Simulation summary

With PBEsol, we obtain for the (010) surface of MnFeCo2 (Imm2) (8.0 Å film) an electron work function of 4.83 eV.
Calculations on a neutral Zr vacancy in a sheet of Zr2TiSe6 (36-atom cell) with LDA yield an electron work function of 6.16 eV.
With PBE, we obtain for a (110)-oriented tetragonal tungsten silicide surface (I4/mmm) (t_film = 4.6 Å) an electron work function of 4.38 eV. Experimentally, WSi2 (I4/mmm) has a work function of 4.7 eV (300 K).
With rVV10, we obtain for a (112̄0)-oriented WC-type niobium(III) nitride surface (t_film = 7.4 Å) an electron work function of 4.38 eV. In experiments on NbN (phase not stated), the work function is 3.92 eV.
Calculations on a two-dimensional crystal of HfSeTe (P3m1) (4L) with LDA (remark: doubtful) yield an electron work function of 5.14 eV.
With r2SCAN, we obtain for a thin (101̄0)-oriented layer of palladium ditelluride (PdTe₂) (roughly 11 angstroms thick) an electron work function of 4.95 eV.
Calculations on a thin (110)-oriented layer of ordered PtCd₀.₅Zn₀.₅ (approximately 8 Å thick, with Li on the outermost Cd sites) with PBEsol yield an electron work function of 4.43 eV.
Calculations on the (11-20) surface of Si2CGe (P3m1) (5.1 Å film) with PBE yield an electron work function of 5.06 eV.
Calculations on a (0001)-oriented dhcp gold surface (t_film = 7.2 Å) with PBE yield an electron work function of 5.30 eV. In experiments on Au (Fm-3m), the work function is 5.1 eV (approximate).
Calculations on the (110) surface of TiNbRu2 (P4/mmm) (4.3 Å film) with PBEsol yield an electron work function of 4.43 eV.
With r2SCAN, we obtain for the (11-20) surface of MoWN2 (P-6m2) (8.5 Å film) an electron work function of 4.43 eV.
With PBEsol, we obtain for the (110) surface of elemental lithium (Li) (Im3̄m) (t_film = 7.3 Å) an electron work function of 3.35 eV. When Li (Im-3m) is measured, the work function is 2.9 eV.
With LDA, we obtain for a sheet of 1T-TaS2 (P-3m1) (2 layers) an electron work function of 5.21 eV. Experiment gives TaS2 (P-3m1) a work function of 5.2 eV.
With PBE, we obtain for a (001)-oriented Na₄IrO₄ surface (I4/m) (t_film = 7.0 Å) an electron work function of 3.27 eV.
Calculations on a vanadium atom occupying a Zr lattice site (site 1 of 2) in a sheet of ordered ZrNCl₀.₅Br₀.₅ (sublattice concentration 1/8) with PW91 (remark: doubtful) yield an electron work function of 5.16 eV.
With PBEsol, we obtain for a (112̄0)-oriented ordered ScTa₀.₅Nb₀.₅N₂ surface (P6̄m2) (t_film = 7.7 Å) an electron work function of 2.92 eV.